| Compound | Symmetry | System | Theory | Result | lab value |
|---|---|---|---|---|---|
| rhombohedral CGe | No. 166 | biaxial ε_∥ = -2.4%, (0001) plane | PBEsol | length of lattice vector a 3.143 Å; lattice parameter c 16.45 Å; mass per unit volume 5.993 g/cc; mean distance to the closest neighbouring atom 1.758 Å; min. Ge–1NN distance 1.960 Å; maximum first-shell bond length around germanium 1.960 Å | - |
| BeHgS2 | R3m | +3.6% uniaxial strain along [0001] | PBEsol | length of lattice vector a 3.678 Å; lattice parameter c 19.86 Å; mass per unit volume 5.858 g/cc; mean distance to the closest neighbouring atom 2.213 Å; min. Be–1NN distance 2.071 Å; maximum first-shell bond length around beryllium 2.227 Å | - |
| cubic LiNZn | No. 216 | - | PBEsol | length of lattice vector a 4.847 Å; mass per unit volume 5.036 g/cc; mean distance to the closest neighbouring atom 2.099 Å; min. Li–1NN distance 2.099 Å; maximum first-shell bond length around lithium 2.099 Å | a = 4.877 Å (C1_b, ordered), density = 4.61 g/cm³ (antifluorite type) |
| silver subfluoride (Ag2F) | P-3m1 | - | PBEsol | length of lattice vector a 2.944 Å; lattice parameter c 5.743 Å; mass per unit volume 9.041 g/cc; mean distance to the closest neighbouring atom 2.454 Å; min. F–1NN distance 2.454 Å; maximum first-shell bond length around fluorine 2.454 Å | a = 2.995, c = 5.712 Å (CdI2 type), density = 8.64 g/cm³ |
| cubic F₆NaSb | No. 225 | - | r²SCAN | length of lattice vector a 8.274 Å; mass per unit volume 3.034 g/cc; mean distance to the closest neighbouring atom 1.936 Å; min. F–1NN distance 1.892 Å; maximum first-shell bond length around fluorine 1.892 Å | a = 8.203 Å |
| rocksalt BrNa | No. 225 | - | PBEsol | length of lattice vector a 5.931 Å; mass per unit volume 3.276 g/cc; mean distance to the closest neighbouring atom 2.965 Å | a = 5.973 Å (rock salt), density = 3.203 g/cm³ (rock salt, 298 K, X-ray density) |
| tetragonal AsB₂N | No. 115 | - | r²SCAN | length of lattice vector a 2.991 Å; lattice parameter c 4.280 Å; mass per unit volume 4.795 g/cc; mean distance to the closest neighbouring atom 1.783 Å; min. As–1NN distance 1.976 Å; maximum first-shell bond length around arsenic 1.976 Å | - |
| α2-AlTi₃ | - | pressure: 3 GPa | PBEsol | length of lattice vector a 5.635 Å; lattice parameter c 4.572 Å; mass per unit volume 4.506 g/cc; mean distance to the closest neighbouring atom 2.768 Å; min. Ti–1NN distance 2.762 Å; maximum first-shell bond length around titanium 2.874 Å | AlTi3 (P63/mmc) at ambient pressure: density = 4.2 g/cm³; AlTi3 (α2, D0_19, P63/mmc) at ambient pressure: a = 5.782, c = 4.629 Å |
| rhombohedral As₂BGa | No. 160 | uniaxially strained by -1.5% along [0001] | PBEsol | length of lattice vector a 3.702 Å; lattice parameter c 18.20 Å; mass per unit volume 5.311 g/cc; mean distance to the closest neighbouring atom 2.168 Å; min. B–1NN distance 2.048 Å; maximum first-shell bond length around boron 2.225 Å | - |
| B2 CoAl | Pm-3m | at 10 GPa | PBEsol | length of lattice vector a 2.779 Å; mass per unit volume 6.647 g/cc; mean distance to the closest neighbouring atom 2.407 Å; min. Al–1NN distance 2.407 Å; maximum first-shell bond length around aluminum 2.407 Å; dilatation ΔV/V -4.568 % | CoAl (CsCl type, Pm-3m) at ambient pressure: a = 2.86 Å; CoAl (Pm-3m) at ambient pressure: density = 6.04 g/cm³ |
| CaMg2Bi2 | P-3m1 | - | PBEsol | length of lattice vector a 4.733 Å; lattice parameter c 7.597 Å; mass per unit volume 5.707 g/cc; mean distance to the closest neighbouring atom 2.987 Å; min. Ca–1NN distance 3.275 Å; maximum first-shell bond length around calcium 3.275 Å | a = 4.73, c = 7.68 Å (Al2CaSi2 type, X-ray diffraction), density = 5.8 g/cm³ (Al2CaSi2 type, direct density measurement) |
| tetragonal ordered Mg₀.₇₅Zn₀.₂₅O | No. 139 | biaxial ε_∥ = +1.2%, (001) plane | PBEsol | length of lattice vector a 4.277 Å; lattice parameter c 8.389 Å; mass per unit volume 4.379 g/cc; mean distance to the closest neighbouring atom 2.090 Å; min. O–1NN distance 2.070 Å; maximum first-shell bond length around oxygen 2.138 Å | - |
| D022 Al₃Ta | No. 139 | pressure: 3 GPa | PBEsol | length of lattice vector a 3.803 Å; lattice parameter c 8.440 Å; mass per unit volume 7.124 g/cc; mean distance to the closest neighbouring atom 2.689 Å; min. Al–1NN distance 2.689 Å; maximum first-shell bond length around aluminum 2.841 Å | Al3Ta (D022, I4/mmm) at ambient pressure: a = 3.839, c = 8.535 Å; Al3Ta (I4/mmm) at ambient pressure: density = 7.02 g/cm³ (given as specific gravity) |
| cubic Ca₃NSb | No. 221 | biaxial ε_∥ = -2%, (111) plane | PBEsol | length of lattice vector a 4.761 Å; mass per unit volume 3.941 g/cc; mean distance to the closest neighbouring atom 2.571 Å; min. Ca–1NN distance 2.381 Å; maximum first-shell bond length around calcium 2.381 Å; ε_zz (z normal to the (111) plane) 0.874 % | unstrained Ca3NSb (cubic antiperovskite, Pm-3m): a = 4.854 Å |
| CdI2-type PdTe₂ | - | pressure: 2 GPa | PBEsol | length of lattice vector a 4.015 Å; lattice parameter c 4.997 Å; mass per unit volume 8.607 g/cc; mean distance to the closest neighbouring atom 2.685 Å; min. Pd–1NN distance 2.685 Å; maximum first-shell bond length around palladium 2.685 Å | PdTe2 (Cd(OH)2 (C6) type, P-3m1) at ambient pressure: density = 8.33 g/cm³ (single crystal, pycnometry); PdTe2 (P-3m1) at ambient pressure: a = 4.037, c = 5.13 Å (X-ray diffraction) |
| tetragonal B₂NP | No. 115 | uniaxially strained by +1.5% along [001] | r²SCAN | length of lattice vector a 2.894 Å; lattice parameter c 4.198 Å; mass per unit volume 3.146 g/cc; mean distance to the closest neighbouring atom 1.742 Å; min. P–1NN distance 1.894 Å; maximum first-shell bond length around phosphorus 1.894 Å | - |